Calculated properties

Calculations on copper with r2SCAN yield a second-order elastic constant C44 of 91.58 GPa, a polycrystalline Poisson's ratio ν (Hill average) of 0.342, an aggregate compressional wave velocity VP of 5.098 km s⁻¹, a shear sound speed (polycrystalline) of 2.500 km s⁻¹ and an elastic Debye temperature θD of 370.9 K. Experimentally, Cu (Fm-3m) has a C44 of 75.1 GPa (fcc, single crystal, 298 K), a Poisson's ratio of 0.34 (isotropic), a longitudinal speed of sound of 4600 m/s (293 K), a transverse speed of sound of 2325 m/s (293 K) and a Debye temperature of 320 K (calorimetric).
Calculations on h-MgO (P63/mmc) (-2.4% biaxial strain in the (11-20) plane) with PBE yield a total (electronic + ionic) dielectric constant of 7. In the lab, unstrained MgO (phase not stated) shows a static permittivity of 9.65 (298 K, at 100 Hz).
Calculations on Fe8Co7Ni (P4/mmm) (-1% biaxial strain in the (001) plane) with WC yield a density of states N(E) averaged over approximately EF ± 0.4 eV of 0.824 states/eV per atom, a spin polarization P close to the Fermi level of -59.08 % and a highest spin magnetic moment among all atomic sites of 2.826 Bohr magnetons.
Calculations on GaAl3PAs3 (Cm) (+1.6% uniaxial strain along [010]) with PBE0@PBE yield a theoretical bandgap energy of 2.7 eV.
With PBE, we obtain for Mo3Mn20C6 (Fm-3m, cubic) a V/N of 10 A^3/atom.
Calculations on CrHfCN (R3m, rhombohedral) with SevenNet-l3i5 (machine-learned potential) (remark: not the ground state; without LO-TO splitting) yield a highest optical phonon frequency at Γ of 626 cm⁻¹.
Calculations on lithium indate (I41/amd, tetragonal) (+2% [001] uniaxial strain, lateral dimensions fixed) with PET-OMAD-S (machine-learned potential) yield a ΔE vs. the undeformed cell of 1.417 meV per atom and a uniaxial stress σ (positive in tension) of 1.901 GPa.
Calculations on ScAl3O6 (Pm) (on the lattice of GaAl3O6) with PBE yield an effective mass of electrons of 0.57 m_e.
Calculations on TaNb2WC2 (P3m1, trigonal) ((0001) in-plane biaxial strain of -3%, no out-of-plane cell relaxation) with MACE-MPA-0 (machine-learned potential) yield a ΔE vs. the undeformed cell of 53.62 meV per atom and a mean in-plane stress (negative in compression) of -23.27 GPa.
Calculations on SiC11 (P-6m2) with GFN1-xTB (tight binding) yield a lowest zone-center optical phonon frequency (negative if imaginary) of -925.3 cm⁻¹.
With PET-MAD-S 1.6 (machine-learned potential), we obtain for K2PbBrF6 (Fm-3m, cubic) a lowest zone-center optical phonon frequency (negative if imaginary) of -108.2 cm⁻¹.
Calculations on cubic BaCl2 (Fm-3m) (+1.5% uniaxial strain along [001]) with GLLB-SC yield a theoretical min. direct gap of 9.654 eV.
Calculations on gallium mononitride (+0.75% equibiaxial strain in (0001)) with PBEsol yield a lowest zone-center optical phonon frequency (negative if imaginary) of 139.3 cm⁻¹, an average electronic part of the relative permittivity of 5.899 and a mean long-wavelength refractive index of 2.429. In the lab, unstrained GaN (P63mc) shows an electronic permittivity of 5.47. In the lab, unstrained GaN (wurtzite, P63mc) shows a refractive index of 2.35 (at 1000 nm).
Calculations on Mg2SSe (P-4m2, tetragonal) (-0.8% strain applied along the [001] axis) with PBEsol (remark: without LO-TO splitting) yield a highest optical phonon frequency at Γ of 324 cm⁻¹.
Calculations on a free-standing 2D crystal of GeSb2S4 with PBEsol (remark: doubtful) yield an E_vac − E_CBM of 6.2 eV.
With GW (G₀W₀@PBE), we obtain for rutile-type silicon(IV) oxide a theoretical min. direct gap of 7.770 eV. Experiment gives it an optical gap of 8.75 eV (single crystal, 290 K, optical absorption threshold).